DFT results

crystal & symmetry & method & computed band-gap energy [eV] & experimental value \\
\hline
GeSeS & Pmm2 & HSE & 0.91 & - \\
RaTaNbSe4 & Pbcm & HSE & 0.83 & - \\
LiPt2 & R-3m & rev-vdW-DF2 & 0.00 & - \\
MgZn3Si3As6S & R3 & r2SCANh & 2.32 & - \\
ZrSnN2 & R3m & r2SCANh & 1.85 & - \\
LiTaO3 (lithium tantalate) & Pnma & r2SCANh & 4.07 & LiTaO3 (R3c): band gap 4.5 eV (UV absorption edge) \\
SrPt4As6 & C2/c & HSE & 0.44 & - \\
BeB2O4 & R-3 & DD-r2SCANH & 11.61 & - \\
MgZnGe2As4 & P2221 & HSE & 1.18 & - \\
Rb2Ba2Mg7Ga4F24 & Fd-3m & r²SCAN & 4.94 & - \\
Ag3Sn2Ge3As6 & I-43m & HSE & 0.47 & - \\
FeTi2NbO8 & C2/m & r2SCAN+U & 2.31 & - \\